## Al2PAs (space group Pm), +0.8% uniaxial strain along [010]
PBE results
longest As–neighbour distance in the first coordination sphere: 2.480 Å
average strain perpendicular to the loading direction: -0.197 %

## KLaTi2O6 (space group P4/mmm, tetragonal), under +2.4% shear between [100] and [001]
PBE0 results
theoretical VBM–CBM gap: 4.08 eV

## TaNb3As2Bi2 (space group Pmm2), +4.5% uniaxial strain along [001], other dimensions held
LDA results
elastic strain energy: 22.07 meV/atom
uniaxial normal stress (compression negative): 7.696 GPa

## Ga3AlP4 (space group R3m, rhombohedral), at a pressure of 1.5 GPa
PBE results
theoretical VBM–CBM gap: 1.49 eV

## Hf3Zr3C2N2 (space group Pm, monoclinic), ε_biax = +0.8% in the (010) plane
PET-OMAD-S (machine-learned potential) results
elastic strain energy: 1.982 meV/atom
average in-plane stress (tensile positive): 2.792 GPa

## AgInW2O8 (silver indium tungstate) (space group P2/c, monoclinic), ε_biax = -2.4% in the (001) plane
PBEsol results
mean atomic volume: 12.1 Å³/atom
experimental value: unstrained AgInW2O8 (P2/c): volume = 12.95 Å³/atom (diffraction)

## NiO, sheet, on the lattice of SnO
HSE06 results
net magnetization: 0.00 μ_B/atom

## PbZn3SeSTe2 (space group Cm)
LDA results
heat of formation: -0.36 eV per atom

## HfZrN2 (space group P-6m2, hexagonal)
PET-OMat-S (machine-learned potential) results
bulk modulus B_0: 237 GPa

## ferroelectric LiTaO3 (space group R3c), +2% uniaxial strain along [11-20]
PET-MAD-S 1.6 (machine-learned potential) results
elastic strain energy: 2.586 meV/atom
uniaxial normal stress (compression negative): 3.954 GPa

## Ni3SO6 (space group R3, rhombohedral)
PET-OMat-S (machine-learned potential) results
bulk modulus B_0: 157 GPa

## AgCuCl2 (space group P3m1, trigonal)
PBEsol results
theoretical VBM–CBM gap: 0.31 eV

## Ag3Bi2SbTe6 (space group P-3m1, trigonal)
SevenNet-l3i5 (machine-learned potential) results
mean atomic volume: 29.6 Å³/atom

## NbWTa2Ge8 (space group Pmmm)
PET-OMAD-S (machine-learned potential) results
heat of formation: -0.22 eV per atom

## Cd2SSe (space group P3m1, trigonal), ε_biax = +0.5% in the (0001) plane
PBE+D4 results
mean atomic volume: 27.2 Å³/atom

## zinc-blende SnC (space group F-43m), +0.8% uniaxial strain along [110]
PBEsol+D3(BJ) results
elastic strain energy: 0.621 meV/atom
uniaxial normal stress (compression negative): 1.823 GPa

## cubic cesium lead bromide
PBE+D3(BJ) results
theoretical E_g^dir: 1.526 eV

## AgBiPCl, isolated sheet, both in-plane lattice constants changed by +2%
LDA results
remark: doubtful
EA: 4.13 eV

## B1 yttrium arsenide, uniaxial strain ∥ [001]: -2.25%, transverse dimensions constant
PBE results
near-Fermi-level density of states (DOS, window half-width ≈ 0.2 eV): 0.112 states/eV per atom
elastic strain energy: 7.688 meV/atom
uniaxial normal stress (compression negative): -4.602 GPa

## GaAs (space group P63/mmc)
rev-vdW-DF2 results
average band velocity magnitude at E_F: 3.970 10⁵ m/s

## rocksalt mercury sulfide (space group Fm-3m, cubic), at a pressure of 4 GPa
PBE results
mean atomic volume: 20.6 Å³/atom
experimental value: HgS (F-43m) at ambient pressure: volume = 25.05 Å³/atom (diffraction)

## ZrFeSi2 (space group Immm)
PBE results
largest local magnetic moment (spin contribution): 0.180 μB

## Sc2GaN3 (space group P-3m1)
PW91 results
theoretical VBM–CBM gap: 0.80 eV

## δ-MoN (space group P63mc), -3% uniaxial strain along [0001]
PBEsol results
lattice constant a: 5.740 Å
unit cell dimension c: 5.459 Å
ρ_calc: 9.379 g/cm3
⟨d_NN⟩: 2.120 Å
shortest N nearest-neighbour distance: 2.109 Å
longest N–neighbour distance in the first coordination sphere: 2.179 Å
experimental value: unstrained MoN (hexagonal): density = 9.18 g/cm³ (theoretical density); unstrained MoN (hexagonal, N superlattice, P63mc): a = 5.725, c = 5.608 Å

## Ti2WMoAl12 (space group I4/mmm, tetragonal), at a pressure of 9 GPa
LAK results
theoretical VBM–CBM gap: 0.00 eV

## Zn3S2Se (space group Cc, monoclinic), -2.4% [100] uniaxial strain
LDA results
mean atomic volume: 19.2 Å³/atom

## LiAc4HgGe2 (space group R-3m, rhombohedral)
PET-MAD-S 1.6 (machine-learned potential) results
elastic stiffness constant C44: 5.20 GPa
ν_H: 0.418
longitudinal wave speed c_L in a polycrystal: 2.503 km/s
transverse sound velocity v_t of the polycrystalline aggregate: 0.939 km/s
θ_D from the mean sound velocity: 101.7 K

## ZrSSe (space group P3m1, trigonal)
PBE+D3(BJ) results
bulk modulus B_0: 38 GPa

## Cs3YBr6 (space group Fm-3m)
PET-OMAD-S (machine-learned potential) results
mean atomic volume: 44.9 Å³/atom

## WSeTe, sheet, +0.8% biaxial strain in its plane
Stillinger-Weber (force field) results
remark: without LO-TO splitting
ω_max(Γ): 343 cm^-1

## Ca3NAs (space group Pm-3m)
MACE-MPA-0 (machine-learned potential) results
G_H: 46.28 GPa
Young's modulus (Voigt–Reuss–Hill average): 112.0 GPa
elastic stiffness constant C11: 126.5 GPa
elastic stiffness constant C12: 33.46 GPa
elastic stiffness constant C44: 46.11 GPa
ν_H: 0.210

## LaTiSc2O6 (space group I-42m, tetragonal)
PBE results
ρ_calc: 4.991 g/cm3
⟨d_NN⟩: 2.119 Å
lattice constant a: 5.565 Å
unit cell dimension c: 8.008 Å
avg. NN distance at the Ti site (4 neighbors): 2.112 Å